Computed values

In the lab, Zn2VN3 (alloy, P63mc) shows a band gap of 2.15 eV (film, optical transmittance edge).
Q: What does HSE give for Zn2VN3 (No. 36)?
A: The computed band gap is 2.4 eV.